TiZrS4 (P2/m), ultrathin sheet, 1-layer by DFT-LDA → valence band maximum below the vacuum level 6.24 eV
TaHf2Se6 (C2/m), ultrathin sheet, 1-layer by rVV10 → cleaving energy 0.38 J m⁻²
CsCuCdSeS (C2/m) by r2SCAN meta-GGA → Debye temperature from elastic constants 137.1 K
Mg2Cd3Te5 (Cm), In substituting for Cd (site 1 of 3), 1 in 9 by r2SCAN meta-GGA → calculated largest spacing between adjacent energy levels near the Fermi level 1.507 eV, calculated gap between the highest occupied and lowest unoccupied levels 0.000 eV [expt.: Cd0.6Mg0.4Te (alloy, F-43m): band gap 2.35 eV (film, 5 K)]
NbScB3 (Cmcm), V_Nb^0, 50 atoms per supercell by r2SCAN+SOC → density of states within about 0.4 eV of the Fermi energy 0.291 states/eV per atom
Sr3Zn2Ga (P-3m1) by DFT (PBEsol) → ΔEf -0.22 eV/atom
trivanadium heptoxide (Pmmn) by r2SCAN meta-GGA → maximum atom-resolved spin moment 0.633 Bohr magnetons
Ir3Ru3ZrHf2Sc3 (Imm2) by PET-OMat-S (machine-learned potential) → G_Hill 85.38 GPa, E_VRH 220.6 GPa, highest Γ-point phonon frequency of the simulation cell 282.3 cm^-1, alloy formation enthalpy from the F-43m parent compounds ScZrRuIr and ScHfRuIr 0.598 meV per atom, isotropic Poisson ratio (VRH) 0.292, longitudinal sound velocity vl (polycrystalline) 4.944 km s⁻¹
Al3MnSc4 (P4/mmm) by DFT (PBEsol) → magnetic moment per atom 0.11 μ_B/atom
Al2Ga5As3Sb4 (Imm2), In_Ga (next to 3 As and 1 Sb), substituted fraction x = 1/10 by r2SCAN meta-GGA → a 4.234 Å, lattice parameter b 29.64 Å, unit-cell parameter c 5.951 Å, average of the 4 shortest interatomic distances from the doping site 2.687 Å, relative variation of the volume per atom 1.498 %
BiZnBaSb (100) surface (I4/mmm), 6.8-Å-thick slab by HSE06 hybrid DFT → density of states within about 0.2 eV of the Fermi energy 0.387 states/eV per atom
In3Al2N3P2 (Cm), (010) surface, 5.4 Å film by optB88-vdW → calculated minimum direct band gap 0.820 eV
CsCl-type AlDy (110) surface, 5.0-Å-thick slab by DFT-LDA (remark: doubtful: the cells may be in different spin or electronic states, so their differences needn't come from the stated change) → density of states within about 0.2 eV of the Fermi energy 0.732 states/eV per atom, spin polarization P close to the Fermi level 0.13 %, maximum atom-resolved spin moment 5.188 Bohr magnetons
Ga2Ti6O (Fm-3m), O_i^0, 36-site supercell, all Δμ = 0 relative to the elemental phases by r2SCAN+D3(BJ) → defect formation enthalpy ΔHf -3.14 eV
Zr2Ti2N3 (C2/m), (001) surface, 5.1 Å film by r2SCAN meta-GGA → E_vac − EF 3.73 eV
InAg2Se2S (Cc), Cd_In, substituted fraction x = 1/6 by HISS → density of states within about 0.4 eV of the Fermi energy 0.477 states/eV per atom
ZnInF5 (C2/c), Se substituting for F (site 1 of 3), 1 in 20 by r2SCAN meta-GGA → total spin moment ms of the cell 1 Bohr magnetons, maximum atom-resolved spin moment 0.613 Bohr magnetons
MoW4Ta (001) surface (P2_1/m), 15.5-Å-thick slab by r2SCAN meta-GGA → E_vac − EF 3.89 eV
In3FeSc3Ge2 (10-10) surface (P-62m), 6.1-Å-thick slab by r2SCAN+SOC → magnetic moment per atom 0.24 μ_B/atom
ScPd6Sb (P4/mmm), neutral O interstitial, 32-atom cell by r2SCAN meta-GGA → maximum change in position of a host atom 0.337 Å
In5Ga2AlN8 (P3m1), Hg substituting for In (site 1 of 5), 1 in 20 by r2SCAN meta-GGA → a 3.389 Å, unit-cell parameter c 22.33 Å, average of the 4 shortest interatomic distances from the doping site 2.242 Å, relative variation of the volume per atom 0.166 %
B19 VPt (Pmma), (001) surface, 19.0 Å film by optB86b-vdW (remark: doubtful: it includes the strain energy of another functional's geometry) → surface energy γ 2.35 J m⁻²
niobium digermanide (0001) surface (P6_422), 6.8-Å-thick slab by PBEsol+DMFT → max. long-lived d moment (PM state) 0.195 Bohr magnetons, max. instantaneous d moment 1.767 Bohr magnetons, quasiparticle mass enhancement 1/Z 1.100
Pt5Se8Te2 (P3m1), Sb_Se (site 5 of 8), substituted fraction x = 1/24 by r2SCAN+D3(BJ) → a 3.815 Å, unit-cell parameter c 25.64 Å, average of the 3 shortest interatomic distances from the doping site 2.640 Å, relative variation of the volume per atom -0.331 %